First-principles data

Formula & Space group & System & Functional & Result & observed \\
\hline
TaNbC2 & P-4m2, No. 115 & - & r2SCAN & C13 174.7 GPa; C33 326.5 GPa; C44 89.36 GPa; Poisson's ratio νH in the Hill approximation 0.335; polycrystalline longitudinal elastic wave velocity vl 6.190 km s⁻¹; S-wave velocity of the polycrystalline material 3.087 km s⁻¹ & - \\
lithium calcium germanate (Li2CaGeO4) & I-42m, No. 121 & - & RPBE & mean atomic volume 12 Å3/atom & volume = 10.89 Å³/atom (diffraction) \\
gallium antimonide (GaSb) & - & at 8 GPa & PBEsol on HSE06 bands+SOC & μn (directional avg., T = 300 K) 413.6 cm² V⁻¹ s⁻¹; orientation-averaged mobility of holes at 300 K 1457 cm² V⁻¹ s⁻¹ & GaSb (ZnS type, F-43m) at ambient pressure: electron mobility = 4000 cm²/(V s); GaSb (sphalerite, F-43m) at ambient pressure: hole mobility = 1400 cm²/(V s) (298 K) \\
YNiBC & P4/nmm, No. 129 & - & LDA & calculated E_gap 0.0 eV & band gap = 0 eV (a metal, no gap) \\